DFT results

Compound  Space group  System  Method  Remark  Volume [Å³/atom]  measured
ordered MnCdS0.5Se1.5  R3m, rhombohedral  -  SevenNet-l3i5 (machine-learned potential)  not the ground state  21.3  -
CaMgZnAl  F-43m, cubic  at 1.5 GPa  HISS+SOC  -  20.8  -
M-type LuTaO4  C2/c  -  r²SCAN  -  11.8  LuTaO4 (P2/c): volume = 11.92 Å³/atom (diffraction)
IrNiCu2  Pmm2, orthorhombic  -  PBEsol  -  11.9  -
TiF4  Fdd2, orthorhombic  -  PBEsol  -  13.1  -
SbS2  C2/m, monoclinic  +1% biaxial strain in the (001) plane  SCAN+rVV10  -  23.6  -
BaZnF5  C2/c, monoclinic  -  PBEsol  -  17.5  -
HfNb  Cmmm  -  LDA  -  18.6  -